DFT results

When HfAg2 (P4/nmm) is calculated with HSE06, the E_form is -0.05 eV atom⁻¹.

When LiCsS (No. 129) is calculated with r2SCAN, the cell volume per atom is 26.2 A^3/atom.

When VPd2Au (P4/mmm) (+1.5% uniaxial strain along [100], other dimensions held) is calculated with HSE06, the lowest optical phonon frequency at Γ (imaginary shown as negative) is 70.89 cm⁻¹.

We ran PBEsol on Mg2SrSb2O8 (No. 148) and found that its elastic stiffness constant C13 is 36.95 GPa, its elastic stiffness constant C33 is 58.55 GPa, its elastic stiffness constant C44 is 27.11 GPa, its VRH Poisson's ratio is 0.302, its polycrystalline longitudinal sound velocity is 4.521 km/s and its polycrystalline shear wave velocity is 2.406 km/s.

As measured, unstrained MoN (P63mc) has a band gap of 0 eV (a metal, no gap). We ran HSE06 on WC-type MoN (No. 187) (sheared by +3.6% between the [11-20] and [0001] axes) and found that its theoretical band gap Eg is 0.00 eV.

When AlB2N3 (Imm2) is calculated with r2SCAN0, the theoretical band gap Eg is 5.55 eV.

When VCdAg2Te4 (No. 121) (uniaxial ε_[001] = -1.5%, ε⊥ = 0) is calculated with N12, the theoretical band gap Eg is 0.00 eV.

We ran PET-OMAD-S (machine-learned potential) on BeAu2SiSe4 (I-42m) and found that its polycrystalline shear modulus in the Voigt-Reuss-Hill approximation is 25.17 GPa, its modulus of elasticity (Hill average) is 67.57 GPa, its elastic stiffness constant C11 is 85.99 GPa, its elastic stiffness constant C12 is 55.16 GPa, its elastic stiffness constant C13 is 65.12 GPa and its elastic stiffness constant C33 is 112.8 GPa.

We ran PBEsol on Bi2AgPO6 (No. 10) (remark: doubtful: the cell and its end members may not have kept one structure) and found that its energy of mixing ΔE_mix (reference states: AgBi3O6 and AgP3O6, both in space group P2/m) is 341.2 meV/atom.

When Al4Ba2Si3Ge (No. 115) is calculated with AM05, the E_form is -0.32 eV atom⁻¹.

When Rh9Ta2Zr (No. 164) (uniaxial strain ε = +2% along [11-20]) is calculated with HSE03, the DOS within ~0.4 eV of EF is 0.466 states/eV per atom, the elastic strain energy is 6.997 meV/atom and the tension-positive uniaxial stress is 7.602 GPa.

When PF3 (No. 40) (under an applied pressure of 0.5 GPa) is calculated with rVV10, the theoretical Eg (direct) is 5.655 eV.

We ran PBEsol on InAu2Pd (No. 123) (remark: without LO-TO splitting) and found that its ω_max(Γ) is 163 cm⁻¹.

We ran r2SCAN on LiB (No. 194) (lattice parameters set to IrB values) and found that its DOS within ~0.2 eV of EF is 0.423 states/eV per atom and its avg. Fermi velocity vF is 6.243 10⁵ m/s.

In the lab, unstrained BeO (P42/mnm) shows a volume of 6.97 Å³/atom (diffraction). When beta-BeO (uniaxial strain ε = -0.5% along [001]) is calculated with Tersoff (force field), the cell volume per atom is 7.9 A^3/atom.

We ran HSE06 on ZnMg5Te6 (No. 162) (uniaxial strain ε = -1% along [0001]) and found that its cell volume per atom is 25.6 A^3/atom.

When Ta2Lu4ScYO14 (No. 12) is calculated with GAM, the electron effective mass is 1.20 m₀.

When Ag2ScLaF8 (No. 139) is calculated with r2SCAN+D3(BJ)-ATM, the low-frequency dielectric constant is 10.9.

When Y3Co2Ni (P4/mmm) is calculated with PBEsol, the DOS within ~0.4 eV of EF is 0.635 states/eV per atom, the spin polarization near the Fermi level is -5.43 % and the maximum local spin moment is 0.686 Bohr magnetons.

We ran HSE06 on BiGaO2S (P4mm) and found that its electron effective mass is 0.31 m₀.

We ran HSE06 on Ga2Te5 (I4/m) and found that its lowest optical phonon frequency at Γ (imaginary shown as negative) is 64.25 cm⁻¹.

When Al2CuNiPt2Ti2 (No. 115) is calculated with MS-PBEl, the cell volume per atom is 14.1 A^3/atom.

When HgMgS2 (No. 31) is calculated with PBEsol, the electron effective mass is 0.15 m₀.

We ran PBEsol on Al2PSb (No. 160) and found that its lowest optical phonon frequency at Γ (imaginary shown as negative) is 70.25 cm⁻¹, its Tr(κL)/3 at room temperature is 30.54 W/m-K, its 300 K lattice thermal conductivity (LTC) transverse to the c axis is 33.58 W/m-K, its c-axis lattice thermal conductivity at room temperature is 24.47 W/m-K and its Tr(κL)/3 at room temperature with zero isotopic mass variance is 31.12 W/m-K.